Simulation summary

| Formula | Space group | Case | Theory | Remark | Result | expt. |
|---|---|---|---|---|---|---|
| K2Te | Fm-3m | +4.5% uniaxial strain along [001] | HSE06 | - | volume 46.9 Å³/atom | unstrained K2Te (Fm-3m): volume 46.50 Å³/atom (diffraction) |
| V4ReMo3 | Fmmm | - | HISS | without LO-TO splitting | highest phonon wavenumber at q = 0 (without LO–TO splitting) 357 cm-1 | - |
| ordered HgS0.25Se0.75 | R3m | - | r²SCAN | - | softest optical mode frequency at q = 0 (negative if unstable) 17.16 cm-1 | - |
| PdAg7 | Fm-3m | - | TPSS | - | heat of formation -0.03 eV per atom | - |
| Na2ScSbS4 | P2/m | - | r²SCAN | - | electron band mass 0.91 m₀ | - |
| PtRhCuAl3 | Pmm2 | - | PBEsol | - | intrinsic resistivity at 300 K 18.6 uOhm cm | - |
| Al4GeO8 | C2/m | - | DD-r²SCANH | - | calculated VBM–CBM gap 7.97 eV | - |
| ordered CdSe0.75Te0.25 | Pmm2 | - | PET-OMat-S (machine-learned potential) | - | heat of formation -0.58 eV per atom | - |